DFT results

Ga3AsN2 (space group Cmc21) by r2SCAN => volume 14.4 Å³/atom
Si4C3Ge (space group P-43m), +1.5% biaxial strain in the (001) plane by r2SCAN => volume 12.9 Å³/atom
Pd2InF8 (space group C2/m), -1% uniaxial strain along [010] by PET-MAD-S 1.6 (machine-learned potential) => volume 13.6 Å³/atom
Nb2PbO6 (space group C2/m), biaxial ε_∥ = -3%, (001) plane by MACE-MPA-0 (machine-learned potential) => volume 15.1 Å³/atom; vs measured: unstrained Nb2PbO6 (R3m): volume 13.62 Å³/atom (diffraction)
ω-Fe (space group P6/mmm) by revTPSS => volume 11.6 Å³/atom; vs measured: Fe (Im-3m): volume 11.78 Å³/atom (diffraction)
SnPbSSe (space group P2/m), biaxial ε_∥ = -0.8%, (010) plane by HSE06 => volume 26.8 Å³/atom
CdZnMg2Te4 (space group Pm), biaxial ε_∥ = +1.2%, (001) plane by PBEsol => volume 32.5 Å³/atom
AlN by PET-MAD-S 1.6 (machine-learned potential) => volume 10.4 Å³/atom; vs measured: volume 10.43 Å³/atom (diffraction)
CuPb2S3 (space group Immm) by r2SCAN => volume 23.1 Å³/atom
Ag4PtNb (space group F-43m) by PBEsol => volume 16.7 Å³/atom
Co5Al4Si (space group P4/mmm) by MACE-MPA-0 (machine-learned potential) => volume 11.3 Å³/atom
RhIrMnTa (space group Pmmm) by HSEsol (remark: doubtful: it relaxed to a cell whose proportions differ from the given one's by over 8%) => volume 14.6 Å³/atom
ZnCd3SeTe3 (space group Pmm2) by PBEsol => volume 31.0 Å³/atom
Ca6Se3O2 (space group C2/m) by PBEsol => volume 22.0 Å³/atom
K2HgGeSe4 (space group I-42m) by PBEsol => volume 27.0 Å³/atom
Au2Rb6IBr3 (space group C2) by PET-MAD-S 1.6+D3(BJ) (machine-learned potential) => volume 41.8 Å³/atom
Rh2CaO6 (space group P-31m) by MS1 (remark: doubtful) => volume 12.9 Å³/atom
Sn3TeSe8 (space group R-3m) by r2SCAN+D3(BJ) => volume 26.9 Å³/atom
antiperovskite Mg3NSb, under an applied pressure of 6 GPa by PET-OMat-S (machine-learned potential) => volume 15.7 Å³/atom
Al4CuPdY2 (space group Amm2) by HSE06 => volume 18.5 Å³/atom
Ga3InPSb3 (space group Cm) by PBEsol => volume 22.2 Å³/atom
MoCr3V6 (space group Amm2) by PET-OMat-S (machine-learned potential) => volume 13.0 Å³/atom
Ir2AgAuSn8 (space group I4/mmm) by r2SCAN => volume 23.2 Å³/atom
ReNi2 (space group Cmcm) by mBEEF => volume 11.5 Å³/atom